{"formula": "NaBS2", "sg": "R-3c", "xc": "r2SCAN", "atomic volume [Å³/atom]": 20, "observed": "volume 20.65 Å³/atom (diffraction)"}